DFT results

orthorhombic Bi1 Li2 S4 Sb1 [Pmma], at 1.5 GPa | r2SCAN+rVV10 | volume: 20.1 Å³/atom
hexagonal Mo1 Se2 Te2 W1 [P6̄m2] | rev-vdW-DF2 | shear modulus (Hill average): 34.29 GPa | Young's modulus (Hill average): 82.25 GPa | elastic constant C11: 157.4 GPa | elastic constant C12: 34.69 GPa | elastic constant C13: 11.96 GPa
δ-MoN [P63mc], -0.5% biaxial strain in the (0001) plane | revPBE | density of states within about 0.4 eV of the Fermi level: 0.409 states/eV per atom
Mg3N2O8 [P21/c], +2% uniaxial strain along [001] | PET-OMAD-S (machine-learned potential) | energy relative to the unstrained cell: 1.428 meV/atom | uniaxial stress, positive in tension: 2.161 GPa
cubic manganese(II) chloride [Fm3̄m] | HSE (remark: not the ground state) | largest spin moment on one atom: 4.631 μB
monoclinic silica [Cc] | WC (remark: doubtful: it includes the strain energy of another functional's geometry) | energy of formation: -2.77 eV/atom; vs measured: formation enthalpy -907.4 kJ/mol (298.15 K, assessed thermochemical data)
ScPb2TaO6 [Amm2] | GGA-PBEsol | volume: 13.6 Å³/atom
vanadium ditelluride, nanosheet, +2% in-plane biaxial strain | HSE (remark: doubtful: this k-mesh is coarse for a metal) | work function: 5.13 eV
Ni2MgGe [Fm-3m] | MACE-MPA-0 (machine-learned potential) | energy of formation: -0.29 eV/atom
trigonal potassium platinum carbide (K₂PtC₂) [P3̄m1], biaxial ε∥ = +1%, (0001) plane | PET-OMat-S+D3(BJ) (machine-learned potential) | energy relative to the unstrained cell: 0.941 meV/atom | mean in-plane stress, positive in tension: 0.624 GPa
tetragonal strontium zirconium ruthenium oxide (Sr₂ZrRuO₆) [I4/m] | GGA-PBEsol | density of states within about 0.2 eV of the Fermi level: 0.261 states/eV per atom | spin polarisation near the Fermi level: -92.05 % | largest spin moment on one atom: 1.388 μB
orthorhombic lanthanum nickel oxide (La₂NiO₄) [Fmmm] | GGA-PBE | lattice constant a: 5.498 Å | lattice constant b: 5.501 Å | lattice constant c: 12.55 Å | density: 7.010 g/cm³ | mean distance to the nearest neighbour: 2.138 Å; vs measured: density 7.02 g/cm³ (powder, 298 K, from literature cell parameters, X-ray density)
trigonal Pt-Co-Al compound Pt₄CoAl₃ [P3m1] | PET-OMat-S (machine-learned potential) | lowest optical phonon at the zone centre (negative if imaginary): 37.24 cm⁻¹
CdGe4Se2Te3 [I4mm] | PET-OMat-S (machine-learned potential) (remark: without LO-TO splitting) | top optical phonon: 196 cm-1
MgZnGe2O6 [R3], +1.5% biaxial strain in the (0001) plane | HSE06@PBE | calculated smallest direct gap: 4.691 eV
NiAl2In [P2/m], +1.2% biaxial strain in the (001) plane | PET-OMAD-S (machine-learned potential) | volume: 16.6 Å³/atom